Simulation summary

Within LDA, the (1 0 1) face of AuCo2Zr2 in P4/mbm (10.3 Å slab) (remark: doubtful: it includes the strain energy of another functional's geometry) is found to have a surface formation energy of 2.1 J/m2.
Co3RhIr2 in P3m1 was studied in MACE-MPA-0 (machine-learned potential), where its E_form equals 0.1 eV/atom.
Within r2SCAN+SOC, the (1 0 0) face of AuNb8 in I4/mmm (14.5 Å slab) (remark: doubtful: it includes the strain energy of another functional's geometry) is found to have a surface formation energy of 2.9 J/m2.
O-site N (site 2 of 4) in NbFeO4 in C2/m (1/24 substitution) was studied in GGA-PBEsol (remark: not the ground state), where its net spin magnetic moment per cell equals 29 μB and its max. atomic spin moment ms equals 3.824 μB.
Within vdW-DF-C09, O-site N (6-fold site) in Ta2PbBaO6 in Cmmm (1/18 substitution) is found to have an average DOS within approximately ±0.4 eV of the Fermi level of 0.297 states/eV per atom.
A neutral P monovacancy (site 1 of 2) in B3P2As in P3m1 (vs. pure elements, 24 atoms/cell) was studied in vdW-DF-cx (remark: doubtful: it includes the strain energy of another functional's geometry), where its E_f equals 5.6 eV.
Sc2GeO5 in I41/amd was studied in rigid-ion Morse (force field), where its mean atomic volume equals 13 Å3/atom. When Sc2GeO5 (C2/c) is measured, the volume is 12.69 Å³/atom (diffraction).
The (0 0 1) face of Rh2CrTe4 in C2/m (11.8 Å slab) was studied in HISS, where its magnetic moment per atom equals 0.5 μB per atom.